Computed values

1. cubic cesium thallium trichloride [Fm-3m], +2% strain along [111], no Poisson relaxation: PBE+D3(BJ) calculated energy gap 1.05 eV [expt.: unstrained CsTlCl3 (perovskite): optical gap 2.5 eV (approximate value)]
2. rhombohedral MgY2P2Br2 [R3m]: AM05 calculated direct band gap 1.280 eV
3. monoclinic Zn2CoK2O4 [C2/c]: PBE+U mean atomic volume 15.2 Å3/atom
4. Sr2ZrNbO6 [P4/mmm], started as P4/mmm: DFT-PBE density of electronic states g(E) within roughly 0.2 eV on either side of the Fermi level 0.257 states/eV per atom
5. stannite copper cadmium tin selenide [I-42m]: PET-OMat-S+D3(BJ) (machine-learned potential) (remark: without LO-TO splitting) highest-frequency Γ mode without LO–TO splitting 229 1/cm
6. NiSi2 [Fm-3m], -1.2% biaxial strain in the (001) plane: MACE-MPA-0 (machine-learned potential) mean atomic volume 13.3 Å3/atom [expt.: unstrained NiSi2 (Fm-3m): volume 13.17 Å³/atom (diffraction)]
7. WMo3N4 [P-3m1]: PET-OMat-S (machine-learned potential) bulk modulus B 359 GPa
8. SnHf3O8 [P3m1], +1.6% biaxial strain in the (0001) plane: HSE06@PBE calculated energy gap 5.55 eV
9. ZrTiSiGe [Pmmm]: DFT-PBE density of electronic states g(E) within roughly 0.2 eV on either side of the Fermi level 0.520 states/eV per atom, Fermi velocity averaged over the Fermi surface 4.042 10⁵ m/s
10. MgCdSn2O6 [R3]: DFT-r2SCAN (remark: doubtful: it includes the strain energy of another functional's geometry) ΔH_f -2.00 eV per atom
11. orthorhombic hafnium(IV) silicate [Cmmm]: GW (G₀W₀@PBE) calculated direct band gap 3.914 eV
12. triclinic sodium nickel dioxide [P-1], lattice fixed to that of NaMnO2: DFT-PBEsol total magnetic moment per atom 0.00 μ_B/atom